| Compound | Space group | Functional | Result | observed |
|---|---|---|---|---|
| tetragonal PdSc4Zn3 | P4/mmm, No. 123 | r2SCAN | D_calc 5.46 g/cm^3; formation energy with respect to competing phases 0 meV atom⁻¹; cohesive energy 3.61 eV/atom; DOS(EF) 0.70 per eV per atom | - |
| monoclinic barium tellurite | P2_1/m, No. 11 | HSE06 | calculated direct gap Eg^dir 3.88 eV; calculated band gap with SOC 3.84 eV | smallest direct gap = 3.8 eV (powder, diffuse reflectance), band gap = 3.7 eV (powder, diffuse reflectance) |